Computed values

Calculations on monoclinic Al3CuAg [P2/m] (+0.5% [100] uniaxial strain) with DFT (PBEsol) yield a longest distance from Al to its first shell of neighbours of 3.012 Å and a mean transverse strain of -0.138 %.
Calculations on monoclinic Bi2Y2Se3Te3 [Cm] (-4.5% (100) biaxial strain, out-of-plane dimension fixed) with PBE+D3(BJ) yield a hole mass (harmonic mean over directions) of 0.214 m_e, an energy relative to the unstrained cell of 40.49 meV/atom and a mean in-plane stress, positive in tension of -5.193 GPa.
Calculations on tetragonal Ag3Li2 [I4/mmm] ((001) biaxial strain, ε = +0.8%) with MACE-MPA-0 (machine-learned potential) yield a volume of 16.7 Å³/atom.
With r2SCAN+rVV10, we obtain for tetragonal RuZrCa2O6 [P4/mmm] a theoretical band gap of 0.00 eV.
Experimentally, SiO2 (C2221) has a volume of 15.08 Å³/atom (diffraction). Calculations on orthorhombic tridymite (SiO2) [C2221] with PET-MAD-S 1.6 (machine-learned potential) yield a volume of 14.8 Å³/atom.
With rVV10, we obtain for SnCd3Se2Te2 [Pm] a density of states within about 0.2 eV of the Fermi level of 0.271 states/eV per atom.
Calculations on cubic Co9S8 [Fm-3m] ((001) biaxial strain, ε = +1%) with DFT (r2SCAN) yield a density of states within about 0.4 eV of the Fermi level of 0.428 states/eV per atom, an energy relative to the unstrained cell of 2.080 meV/atom and a mean in-plane stress, positive in tension of 2.597 GPa.
Calculations on cubic Mn4CuMgO8 [F-43m] with DFT (PBEsol) yield a largest spin moment on one atom of 2.156 μB.
With DFT (PBE), we obtain for YAlO3 [Cc] a theoretical smallest direct gap of 3.785 eV.
With PBE0@PBE, we obtain for tetragonal Tl2Ga3InP6 [P-4m2] a theoretical band gap of 1.76 eV.
Calculations on cubic K3As [Fm-3m] with hybrid DFT (HSE06) yield a theoretical smallest direct gap of 1.393 eV.
With DFT (LDA), we obtain for TaTi2C3 [Immm] a theoretical band gap of 0.00 eV.
With MACE-MPA-0 (machine-learned potential), we obtain for SiSn [Fm-3m] a volume of 22.2 Å³/atom.
In experiments on MoBaO3 (Pm-3m), the formation enthalpy is -1227 kJ/mol (give or take 0.031, at 298 K, by bomb calorimetry and emf). Calculations on cubic perovskite MoBaO3 with DFT (PBEsol) yield a formation energy of -2.56 eV/atom.
Calculations on monoclinic HfSi3C3Sn [Cm] with DFT (PBE) (remark: doubtful: it includes the strain energy of another functional's geometry) yield a formation energy of 0.22 eV/atom.
Calculations on hexagonal Cs3HBr2 [P-6m2] with DFT (PBE) yield a theoretical smallest direct gap of 3.044 eV.
When TcO2 (P21/c) is measured, the formation enthalpy is -431 kJ/mol, or -1.49 eV/atom. With MACE-MPA-0 (machine-learned potential), we obtain for cubic TcO2 [Fm-3m] a formation energy of -1.27 eV/atom.
With DFT (r2SCAN), we obtain for AgCuCl2 [P3m1] (+2.4% biaxial strain in the (0001) plane) a theoretical band gap of 0.61 eV.
Calculations on monoclinic SnTi2WS8 [C2/m] with GFN1-xTB (tight binding) yield a density of states within about 0.4 eV of the Fermi level of 0.594 states/eV per atom.
Calculations on cubic NiV6Si [Pm-3] with MACE-MPA-0 (machine-learned potential) yield a shear modulus (Hill average) of 75.24 GPa, a Young's modulus (Hill average) of 195.8 GPa, an elastic constant C11 of 272.0 GPa, an elastic constant C12 of 110.5 GPa and an elastic constant C44 of 71.78 GPa.
With DFT (PBEsol), we obtain for tetragonal Mn2ZnO4 [I41/amd] (-1.2% [001] uniaxial strain) (remark: not the ground state) a net magnetic moment of 1.14 μB/atom.
With HSE06@PBE, we obtain for tetragonal ordered Ge0.25Si0.75O2 [P-4] (+1.5% (001) biaxial strain, out-of-plane dimension fixed) a theoretical smallest direct gap of 7.116 eV.
Calculations on hexagonal Sn3Zn2O8 [P63mc] ((0001) biaxial strain, ε = -2%) with SevenNet-0 (machine-learned potential) yield an energy relative to the unstrained cell of 9.108 meV/atom and a mean in-plane stress, positive in tension of -5.814 GPa.
Calculations on a two-dimensional crystal of NbOI2 with DFT (LDA) (remark: doubtful) yield a theoretical smallest direct gap of 0.628 eV.